First-principles data

ordered Hf₀.₅Zr₀.₅Se₂ in I-4m2, (100) surface plane, 10.5 Å film by GGA-PBEsol → mean distance to the nearest neighbour 2.543 Å, distance between the film's outermost nuclei 8.776 Å, shortest distance between two atoms 2.473 Å
Ag₂CO₃ in P2₁/m by GGA-PBEsol → computed widest gap near the Fermi level 0.458 eV, computed gap between filled and empty levels 0.458 eV; vs experimental value: band gap 2.36 eV (monoclinic, powder, UV-vis diffuse reflectance)
CdMgZn2Se2Te2 in Cmm2, neutral Zn vacancy, 32-atom cell by GGA-PBE (remark: doubtful: the moment doesn't fit the electron count, so bands are partly filled on this k-mesh) → computed widest gap near the Fermi level 1.011 eV, computed gap between filled and empty levels 0.000 eV
ordered GaP₀.₄As₀.₆ in Cm, (010) surface plane, 3.9 Å film by PBEsol+D3 (remark: doubtful: it includes the strain energy of another functional's geometry) → surface energy 0.77 J/m²
ordered Bi₂Se₀.₅S₂.₅ in Pm, isolated sheet, 3 layers by HSE06@PBE → computed smallest direct gap 0.890 eV
SrGaAl₂Si in P-3m1 by PET-MAD-S 1.6 (machine-learned potential) → volume 23.3 Å³ per atom
WVSe2Te2 in P-6m2, Sb substituting for Te, 1 in 8 by rVV10 → density of states within about 0.4 eV of the Fermi level 0.424 states/eV per atom, spin polarisation near the Fermi level -12.83 %, net spin moment of the cell 3.197 μB, largest spin moment on one atom 0.816 μB
HfTi3NbN5 in Imm2 by r²SCAN → lattice constant a 3.067 Å, lattice constant b 4.348 Å, lattice constant c 15.35 Å, density 7.868 g/cm³, mean distance to the nearest neighbour 2.145 Å, mean distance from Ti to its 6 nearest neighbours 2.163 Å
K₄ZnP₂ in R-3m, Ag(Zn), under +3% of biaxial strain in the (0001) plane (on the ordered crystal's own axes), 1 in 4 by HSE03 → computed widest gap near the Fermi level 0.799 eV, computed gap between filled and empty levels 0.401 eV, net spin moment of the cell 1 μB, largest spin moment on one atom 0.164 μB
GaBAsSb in R3m by HSE06@PBE → computed band gap 1.15 eV
elpasolite Rb₂KCrF₆ by HSE → computed band gap 6.03 eV
szomolnokite (H2FeSO5) in C2/c, neutral O vacancy (next to 2 H), 36-atom cell by AM05 (remark: not the ground state) → net spin moment of the cell 16 μB, largest spin moment on one atom 3.611 μB
tetragonal WSi2 in I4/mmm by GGA-PBE → density of states within about 0.4 eV of the Fermi level 0.133 states/eV per atom
ordered Sn₀.₅Ge₀.₅Se₀.₅Te₀.₅ in R3m by mBJ → computed widest gap near the Fermi level 0.709 eV, computed gap between filled and empty levels 0.709 eV
HfSn₃S₈ in P1, Va(S)⁰ (site 1 of 8), 48-atom cell by PBE+D3(BJ) → mean outward shift of the defect site's first shell of neighbours 0.237 Å, largest shift of a host atom 0.273 Å
Sn₃Te₂ in P2₁/m by GGA-PBE → formation energy -0.09 eV per atom